Calculated properties

## Zn2PN3 in Cmc21
HSE results
calculated direct band gap: 4.97 eV
D_calc: 5.38 g/cm3

## tetragonal ScNbO4 in I-4m2, No. 119
HSE results
calculated direct band gap: 3.74 eV
expt.: ScNbO4 (P2/c): optical gap 4.8 eV (from a fit with excitons, not a Tauc plot, at room temperature, by diffuse reflectance, on a powder)

## rhombohedral LiAsO3 in R3c, No. 161
r²SCANh results
calculated direct band gap: 3.42 eV
D_calc: 5.15 g/cm3
expt.: LiAsO3 (C2/c): density 3.66 g/cm³ (single crystal, pycnometry)

## orthorhombic RaBaPb in Pnma, No. 62
r²SCAN+rVV10 results
calculated direct band gap: 0.15 eV

## Pb2MoO5 in C2/m
GGA-PBE results
calculated direct band gap: 3.11 eV

## ferberite (FeWO4)
r²SCAN+U results
calculated direct band gap: 1.85 eV

## tetragonal NaBaInP2 in I-4m2, No. 119
HSEsol results
calculated direct band gap: 0.95 eV
D_calc: 4.59 g/cm3

## monoclinic LuY2O4F in C2/m, No. 12
HSE results
calculated direct band gap: 5.24 eV
D_calc: 6.05 g/cm3
energy relative to competing phases: 81 meV per atom